[HSE12s] AlAsSiS, In_Al center in a sheet, site fraction 1/12: calculated widest gap near the Fermi level = 2.521 eV, calculated gap between filled and empty levels = 2.521 eV
[SCAN+rVV10] orthorhombic lanthanum yttrium oxide [Pnma]: calculated widest gap near the Fermi level = 5.082 eV, calculated gap between filled and empty levels = 5.082 eV
[HSE06] ScAgSnS4 [Imma]: calculated widest gap near the Fermi level = 0.967 eV, calculated gap between filled and empty levels = 0.967 eV
[HSE06] MgHfTi2O7 [C2], neutral Ti vacancy, 33-atom cell: calculated widest gap near the Fermi level = 2.377 eV, calculated gap between filled and empty levels = 2.377 eV, net spin moment of the cell = 4 μB, largest spin moment on one atom = 0.897 μB
[HSE06] In2S3, Br substituting for S (site 3 of 3) in a sheet, 1 in 12: calculated widest gap near the Fermi level = 2.442 eV, calculated gap between filled and empty levels = 0.000 eV
[PBEsol] LaAgMo2O8 [I-4], Cu substituting for Ag, 1 in 4: calculated widest gap near the Fermi level = 1.271 eV, calculated gap between filled and empty levels = 1.271 eV
[HSE06] boron nitride (BN) [F-43m], Cr_B center, site fraction 1/27: calculated widest gap near the Fermi level = 2.462 eV, net spin moment of the cell = 3 μB, largest spin moment on one atom = 2.667 μB; vs experiment: undoped BN (cubic, F-43m): band gap 6.5 eV
[SOGGA] Sb2Te5, Sb_Te⁰ center (4-fold site) in a sheet, 35-atom host supercell: calculated widest gap near the Fermi level = 0.567 eV, calculated gap between filled and empty levels = 0.020 eV
[HSE06] InGaPAs [P2221]: calculated widest gap near the Fermi level = 1.160 eV, calculated gap between filled and empty levels = 1.160 eV
[rVV10] PtSn2Se6 [P-31m]: calculated widest gap near the Fermi level = 0.346 eV, calculated gap between filled and empty levels = 0.346 eV
[HSE06] Gd2SCl4 [C2/c], V_Cl⁰ center (next to 2 Gd), 28-atom host supercell: calculated widest gap near the Fermi level = 3.665 eV, calculated gap between filled and empty levels = 0.502 eV, net spin moment of the cell = 57 μB, largest spin moment on one atom = 7.143 μB
[PBE0] ZnSnSe2 [Pmmn], V_Se⁰ center (4-fold site), 32-atom host supercell: calculated widest gap near the Fermi level = 0.921 eV, calculated gap between filled and empty levels = 0.921 eV
[DD-RSH-CAM] Rb3BiF6 [R3]: calculated widest gap near the Fermi level = 9.378 eV, calculated gap between filled and empty levels = 9.378 eV
[SOGGA] Al6InP4As3 [R3m], S_P center (site 3 of 4), site fraction 1/12: calculated widest gap near the Fermi level = 0.982 eV, calculated gap between filled and empty levels = 0.000 eV
[TASK] KTaO3 [Pm-3m], Bi substituting for Ta, 1 in 8: calculated widest gap near the Fermi level = 1.692 eV, calculated gap between filled and empty levels = 1.692 eV; vs experiment: undoped KTaO3 (Pm-3m): band gap 3.6 eV (powder, diffuse reflectance absorption spectroscopy)
[r2SCAN] Y3ScO6 [Cmc21]: calculated widest gap near the Fermi level = 4.306 eV, calculated gap between filled and empty levels = 4.306 eV